| Compound | Symmetry | System | Functional | Result | experiment |
|---|---|---|---|---|---|
| rutile tungsten dioxide | - | under biaxial strain of +1% in the (100) plane | AM05 | mean atomic volume 11.1 Å³/atom | unstrained WO2 (P21/c): volume = 11.09 Å³/atom (diffraction) |
| Sn2PSe2 | R-3m | - | rev-vdW-DF2 | density of electronic states g(E) within roughly 0.2 eV on either side of the Fermi level 0.266 states/eV per atom | - |
| rhombohedral Hf2Ni3Cu3 | R32, rhombohedral | - | HSE | density of electronic states g(E) within roughly 0.2 eV on either side of the Fermi level 0.296 states/eV per atom | - |
| orthorhombic MnSn6 | Cmcm, orthorhombic | under 4 GPa | SCAN+rVV10 | density of electronic states g(E) within roughly 0.4 eV on either side of the Fermi level 0.520 states/eV per atom; spin polarization ratio near the Fermi energy -9.12 %; largest atomic spin magnetic moment 3.757 Bohr magnetons | - |